CH5PO3N2 (P-1): theory against experiment

Volume. Calculations give 9.15 Å³/atom with HSE06+D3 and 8.64 Å³/atom with r²SCAN+rVV10. Experiment gives 9.35 Å³/atom (296 K, diffraction).